r²SCAN+D3(BJ)-ATM predicts that chalcostibite CuSbS2 (Pnma, No. 62) (biaxially strained by -1.6% in the (001) plane) has a computed E_g^dir of 1.170 eV. In the lab, unstrained CuSbS2 (orthorhombic chalcostibite, Pnma) shows a smallest direct gap of 1.41 eV (powder, UV-VIS-NIR diffuse reflectance).
r²SCAN+D3(BJ)-ATM predicts that HfNa2Cl4Br2 (I4/m, No. 87) has a lowest optical phonon frequency at Γ (imaginary shown as negative) of -52.87 cm^-1, an ε_∞ (isotropic average) of 2.962, a n_∞ (orientational average) of 1.721 and an optical birefringence (extraordinary minus ordinary) of 0.071.